Computed values

At the DFT-PBEsol level, Zr4FePd intermetallic [P4/mmm, tetragonal] shows a N(E) within ~0.2 eV of EF of 1.006 states/eV per atom, a DOS spin polarization near EF of 0.09 %, a G_VRH of 40.47 GPa, an E_VRH of 110.0 GPa, an elastic stiffness coefficient c11 of 195.4 GPa and an elastic stiffness coefficient c12 of 77.74 GPa. At the DFT-PBEsol level, CaPdZn [Imma] shows a N(E) within ~0.2 eV of EF of 0.553 states/eV per atom, a G_VRH of 29.06 GPa, an E_VRH of 77.91 GPa, an intraband plasma frequency ωp (isotropic average) of 4.978 eV, a mean ρ0 × λ over crystal directions of 11.67 10⁻¹⁶ Ω m² and a polycrystalline Poisson's ratio ν (Hill average) of 0.341. At the DFT-r2SCAN level, Mo2CP [P63/mmc, hexagonal] shows a N(E) within ~0.2 eV of EF of 0.708 states/eV per atom. At the DFT-PBEsol level, L12 PtFe3 ((110) biaxial strain, ε∥ = +2.4%, ε⊥ = 0) shows a N(E) within ~0.2 eV of EF of 1.142 states/eV per atom, an avg. Fermi velocity vF of 3.033 10⁵ m/s, a DOS spin polarization near EF of -55.42 %, a maximum atom-resolved spin moment of 2.754 μB, an E_strained − E_unstrained of 17.09 meV atom⁻¹ and an average in-plane stress (tensile positive) of 8.809 GPa. Experiment gives unstrained PtFe3 (Pm-3m) an ordered moment of 2.7 μB (for Fe). At the DFT-HSE06 level, Pd3Cu5 intermetallic [Cmmm, orthorhombic] (+2.4% strain along [001], no Poisson relaxation) shows a N(E) within ~0.2 eV of EF of 0.250 states/eV per atom, an E_strained − E_unstrained of 4.513 meV atom⁻¹ and a uniaxial stress (tension positive) of 4.584 GPa. At the DFT-PBEsol level, AgPt3 intermetallic [Pmmm, orthorhombic] (lattice fixed to that of RhPt3) shows a N(E) within ~0.2 eV of EF of 1.262 states/eV per atom and an avg. Fermi velocity vF of 3.042 10⁵ m/s. According to rev-vdW-DF2, the titanium tantalum germanide Ti2TaGe [Fm-3m, cubic] has a N(E) within ~0.2 eV of EF of 0.721 states/eV per atom and an avg. Fermi velocity vF of 3.456 10⁵ m/s. According to BLYP, tetragonal Pt2Si ((100) biaxial strain, ε∥ = +2.4%, ε⊥ = 0) has a N(E) within ~0.2 eV of EF of 0.264 states/eV per atom, an avg. Fermi velocity vF of 10.41 10⁵ m/s, an E_strained − E_unstrained of 18.17 meV atom⁻¹ and an average in-plane stress (tensile positive) of 6.825 GPa. At the N12-SX level, IrAl2 intermetallic [Fm-3m, cubic] shows a N(E) within ~0.2 eV of EF of 0.334 states/eV per atom and an avg. Fermi velocity vF of 10.92 10⁵ m/s. At the DFT-HSE06 level, ZnCuY2P2O2 [P-4m2, tetragonal] shows a N(E) within ~0.2 eV of EF of 0.165 states/eV per atom, a G_VRH of 42.66 GPa, an E_VRH of 110.3 GPa, an elastic stiffness coefficient c11 of 188.8 GPa, an elastic stiffness coefficient c12 of 60.26 GPa and an elastic stiffness coefficient c13 of 53.20 GPa. At the DFT-r2SCAN level, Rh4AgLi intermetallic [Pmmm, orthorhombic] (shear strain of +3.6% between the [010] and [001] directions) shows a N(E) within ~0.2 eV of EF of 1.103 states/eV per atom, an E_strained − E_unstrained of 5.174 meV atom⁻¹ and a tangential stress of 3.283 GPa. According to DFT-PBEsol, the barium platinum phosphide BaPt2P4 [Immm, orthorhombic] has a N(E) within ~0.2 eV of EF of 0.226 states/eV per atom, a G_VRH of 43.48 GPa, an E_VRH of 116.0 GPa, a polycrystalline Poisson's ratio ν (Hill average) of 0.334, an aggregate compressional wave velocity VP of 4.696 km s⁻¹ and a transverse sound velocity vt of the polycrystalline aggregate of 2.343 km s⁻¹.